Computed values

monoclinic Fe₁₀InSn in C2/m, monoclinic; GGA-PBEsol; formation energy from the elements 0.08 eV per atom
FeI3 in R-3; PBEsol+SOC; magnetic moment 1.12 Bohr magnetons per atom
hexagonal V₄C₂SnPb in P6̄m2, hexagonal; r²SCAN; density 8.274 g/cm^3; ⟨dNN⟩ 2.266 angstrom; unit-cell parameter a 3.152 angstrom; c 12.91 angstrom; avg. NN distance at the Pb site (6 neighbors) 2.967 angstrom
tetragonal Y₂W in I4/mmm, tetragonal, at 4 GPa; TM; mean atomic volume 24.2 Å³ per atom
tetragonal Ba₂SrHf₃O₉ in P4/mmm, tetragonal, at 3 GPa; HSE06@PBE; calculated minimum direct band gap 5.661 eV
MgSb2O6 in P-421m; GGA-PBEsol (remark: without LO-TO splitting); ω_max(Γ) 802 cm⁻¹
orthorhombic Mn₂B₂Ge in Cmmm, orthorhombic; GGA-PBEsol; mean atomic volume 9.0 Å³ per atom
Bi2Se2Te in R3m, +3% biaxial strain in the (0001) plane, other dimensions held; GW (G0W0@PBE); calculated Eg 0.69 eV; vs lab value: unstrained Bi2Se2Te (alloy, R-3m): band gap = 0.25 eV (ARPES at 10-80 K)
Hg5Zn2Te7 in R-3m; WC (remark: doubtful); electronic density of states near the Fermi level (within about 0.4 eV) 0.468 states/eV per atom
hexagonal tantalum carbide in P6̄2m, hexagonal; GGA-PBEsol; mean atomic volume 11.9 Å³ per atom; vs lab value: TaC (Fm-3m): volume = 11.04 Å³/atom (diffraction)
orthorhombic AlB₂N₃ in Cmc2₁, orthorhombic; GGA-PBEsol; density 3.492 g/cm^3; ⟨dNN⟩ 1.629 angstrom; unit-cell parameter a 8.276 angstrom; b 4.751 angstrom; c 4.383 angstrom; avg. NN distance at the B site (4 neighbors) 1.587 angstrom
HfV2SiC4 in P3m1; PBEsol+DMFT; largest long-lived d-shell local moment in the paramagnetic state 0.307 μB; maximum short-time (τ = 0) d-shell moment 1.732 μB; quasiparticle mass enhancement 1.229
Mg3MnO4 in Cmmm; mTASK; average electron effective mass 0.38 m0
cubic Sn₄GaS₈ in F4̄3m, cubic; r²SCAN; formation energy from the elements -0.45 eV per atom
trigonal In₂Al₂STe₃ in P3m1, trigonal; rev-vdW-DF2; average electron effective mass 0.12 m0
Rb3CrTe4 in I-43m, -1.5% biaxial strain in the (001) plane; r²SCAN; mean atomic volume 41.0 Å³ per atom